Simulation summary

pyrite-type NiSe2 [Pa-3]
functional: BLYP
volume: 19.3 A^3/atom
measured: volume 17.65 Å³/atom (diffraction)

orthorhombic TiPd martensite
functional: RPBE
formation energy per atom: -0.52 eV/atom

γ-germanium nitride, geometry optimized with r2SCAN
functional: G0W0 from r2SCAN
calculated VBM–CBM gap: 3.61 eV

kagome Fe₃Sn₂
functional: LAK
magnetization M: 1.63 μB per atom
measured: net moment 1.26 μB/atom (roughly, at 5 K, by magnetometry, on a single crystal)

Ba2YInSe5 [Cmc21]
functional: r2SCAN
cohesive energy E_coh: 4.51 eV/atom

Pb3Bi2S6 [Cmcm]
functional: optB88-vdW
single-crystal elastic constant C33: 88.9 GPa
single-crystal elastic constant C44: 0.9 GPa
single-crystal elastic constant C66: 36.9 GPa

beta-sodium disulfide [P6₃/mmc]
functional: r2SCAN
formation energy per atom: -1.02 eV/atom
measured: formation enthalpy -398 kJ/mol (powder, 298.15 K, experimental value quoted from the National Bureau of Standards tables)

Ba₂ZnWO₆ (barium zinc tungstate) [Fm3̄m], geometry optimized with r2SCAN
functional: CAM-B3LYP
calculated direct gap E_g^dir: 7.72 eV

alpha-Al2O3 [R-3c]
functional: RPBE
cell parameter a: 4.843 Å
lattice constant c: 13.226 Å
measured: a = 4.763, c = 13.003 Å (hexagonal, single crystal)

B1 strontium selenide, after r2SCAN+rVV10 structural relaxation
functional: PBE0
calculated VBM–CBM gap: 3.74 eV
measured: band gap 3.81 eV (NaCl type, single crystal, 2 K, indirect, X conduction band to Γ valence band)

cubic sodium chlorate, after r2SCAN+rVV10 structural relaxation
functional: r2SCAN
remark: of the electrons alone, at long wavelengths
optical refractive index: 1.54
refractive index anisotropy (Δn): 0.000
measured: refractive index 1.512 (at 694.3 nm)

orthopyroxene manganese metagermanate
functional: r2SCAN
volume: 12.2 A^3/atom
measured: volume 12.20 Å³/atom (diffraction)

InBr₃ (indium(III) bromide) [C2/m]
functional: PET-MAD (a learned potential that was trained on r2SCAN), at its own relaxed structure and not DFT's
formation energy per atom: -1.02 eV/atom
measured: formation enthalpy -98.2 kcal/mol (298 K)

wulfenite (lead molybdate) [I4₁/a]
functional: revPBE+D3
remark: D3 may have made this false
single-crystal elastic constant C33: 64.9 GPa
single-crystal elastic constant C44: 25.5 GPa
single-crystal elastic constant C66: 24.9 GPa
measured: C33 91.7 GPa (single crystal), C44 26.4 GPa (experiment of Gabrielyan 1975), C66 35.4 GPa (wulfenite, single crystal, 298 K)

L12 scandium trialuminide
functional: B3LYP
cell parameter a: 4.118 Å
measured: a = 4.103 Å (L12 ordered cubic, 300 K)

Tm2S3 [Ia-3]
functional: vdW-DF2
formation energy per atom: -2.27 eV/atom